| Formula | Symmetry | Case | Method | Remark | Result | observed |
|---|---|---|---|---|---|---|
| Ga3As2Sb | Cm | - | PBE0@PBE | - | calculated bandgap energy 1.43 eV | - |
| cubic diamond (C) | - | +1% biaxial strain in the (111) plane, other dimensions held | r2SCAN+D3(BJ) | - | calculated smallest direct gap 5.701 eV | unstrained C (diamond, Fd-3m): smallest direct gap = 7.3 eV |
| CuInSe2 | P-4m2 | at 2 GPa | vdW-DF2 | - | mean atomic volume 27.4 A^3/atom | CuInSe2 (I-42d) at ambient pressure: volume = 24.24 Å³/atom (diffraction) |
| CuZnH3 | Pm-3m | at 6 GPa | DFT-PBE | - | density of states at the Fermi level 0.217 states/eV per atom | - |
| GaBO2S | Ima2 | - | HSE06@PBE | - | calculated smallest direct gap 3.382 eV | - |
| In2Al2BAs5 | Cm | -2% biaxial strain in the (001) plane | PET-OMat-S+D3(BJ) (machine-learned potential) | - | strain energy 6.522 meV per atom; half-trace of the in-plane stress tensor (compression negative) -2.347 GPa | - |
| AlB3N2P2 | P3m1 | - | rev-vdW-DF2 | - | unit cell dimension a 3.060 Å; c 13.41 Å; density 2.280 g/cm³; mean NN distance 1.767 Å | - |
| chalcopyrite AgInS2 | I-42d | +3% biaxial strain in the (110) plane | DFT-PBEsol | - | calculated bandgap energy 0.24 eV | unstrained AgInS2 (chalcopyrite, I-42d): band gap = 1.88 eV (300 K, direct) |
| BiNbO4 | P-4m2 | - | vdW-DF-C09 | doubtful | electron effective mass m* 0.66 m₀ | - |
| Ge2InSbTe5 | P-3m1 | +0.8% biaxial strain in the (0001) plane | rev-vdW-DF2 | - | unit cell dimension a 4.267 Å; c 34.32 Å; density 6.260 g/cm³; mean NN distance 2.939 Å; smallest first-neighbour distance of indium 2.944 Å; longest In–X distance (X = first-shell neighbor) 3.116 Å | unstrained Ge2InSbTe5 (trigonal, P-3m1): density = 6.4356 g/cm³ (X-ray density from lattice parameters) |
| Cd2AsI | P3m1 | - | PET-OMat-S+D3(BJ) (machine-learned potential) | - | elastic stiffness c44 3.76 GPa; Poisson's ratio from the Hill-averaged bulk and shear moduli 0.357; longitudinal wave velocity of the polycrystalline aggregate 2.711 km s⁻¹; aggregate shear-wave velocity V_S 1.280 km s⁻¹; Debye temperature from elastic constants 133.3 K | - |
| Sc2Hf2Co4Ge7 | I4/mmm | - | DFT-PBE | - | mean atomic volume 15.2 A^3/atom | - |
| Ag2PbGeSe4 | I-4 | -1% uniaxial strain along [110] | DFT-PBE | doubtful | electron effective mass m* 0.45 m₀ | - |
| LaMnSi2 | Cmcm | - | DFT-PBE | - | density of states within about 0.2 eV of the Fermi energy 0.398 states/eV per atom; DOS spin polarization near E_F -18.73 %; maximum local spin moment 1.961 μ_B | ordered moment = 2.07 μB (TbFeSi2 type, for Mn, neutron diffraction) |
| TiHfCN | P4/mmm | -1.6% biaxial strain in the (100) plane | DFT-PBE | - | mean atomic volume 11.0 A^3/atom | - |
| ordered Hf0.75Ti0.25S2 | I-42m | - | DFT-PBE | - | directionally averaged hole effective mass (harmonic mean) 0.546 m₀ | - |
| cadmium manganese oxide (Cd2MnO4) | Fmmm | on the lattice of Pb2MnO4 | DFT-PBEsol | doubtful | density of states within about 0.4 eV of the Fermi energy 0.101 states/eV per atom | - |
| ScSbTe3 | P3m1 | - | DFT-HSE06 | - | calculated bandgap energy 1.24 eV | - |
| Ga3PAs2 | P3m1 | - | DFT-PBEsol | - | electron effective mass m* 0.03 m₀ | - |
| Fe-Pt-Ni compound Fe2PtNi | Pmmm | - | PW91 | - | density of states within about 0.2 eV of the Fermi energy 0.601 states/eV per atom; mean Fermi velocity ⟨v_F⟩ 4.361 10⁵ m/s; DOS spin polarization near E_F -48.77 %; maximum local spin moment 2.750 μ_B | - |
| Nowotny–Juza LiZnP | - | - | revPBE | doubtful | electron effective mass m* 0.13 m₀ | - |
| LuYOsZn | F-43m | - | DFT-PBE | - | min. optical phonon freq. at Γ (imag. as negative) 96.89 cm-1 | - |
| molybdenum chromium nitride (Mo3CrN4) | P2/m | +1% biaxial strain in the (001) plane | LAK | doubtful | density of states within about 0.2 eV of the Fermi energy 0.496 states/eV per atom | - |
| tantalum germanide (TaGe) | P6_3/mmc | - | DFT-r2SCAN | - | density of states within about 0.2 eV of the Fermi energy 0.776 states/eV per atom; mean Fermi velocity ⟨v_F⟩ 4.421 10⁵ m/s | - |
| ordered CdS0.5Se0.5 | R-3m | at 0.5 GPa | DFT-PBEsol | - | unit cell dimension a 3.881 Å; c 19.05 Å; density 6.732 g/cm³; mean NN distance 2.729 Å; mean distance between the cadmium site and the 6 closest atoms 2.747 Å | - |
| CuBiOTe | P4/nmm | -0.5% biaxial strain in the (001) plane | DFT-PBE | - | strain energy 0.459 meV per atom; half-trace of the in-plane stress tensor (compression negative) -0.594 GPa | - |
| wolframite-type ScNbO4 | P2/c | - | rSCAN | - | electron effective mass m* 1.68 m₀ | - |
| CaVGe2O7 | Ama2 | - | PBE+U | - | formation enthalpy -2.41 eV per atom | - |
| Mo3ReS5Se3 | P3m1 | - | optB88-vdW | - | mean atomic volume 19.5 A^3/atom | - |
| ordered W0.25Mo0.75Se2 | P-6m2 | - | rev-vdW-DF2 | - | unit cell dimension a 3.303 Å; c 26.08 Å; density 7.439 g/cm³; mean NN distance 2.541 Å; smallest first-neighbour distance of molybdenum 2.539 Å; longest Mo–X distance (X = first-shell neighbor) 2.540 Å | - |
| CrNO4 | Cmcm | - | DFT-r2SCAN | - | net magnetic moment μ 0.17 Bohr magnetons per atom | - |
| tantalum tin selenide (TaSn2Se6) | P-3m1 | - | PBE+D3(BJ) | - | mean atomic volume 24.1 A^3/atom | - |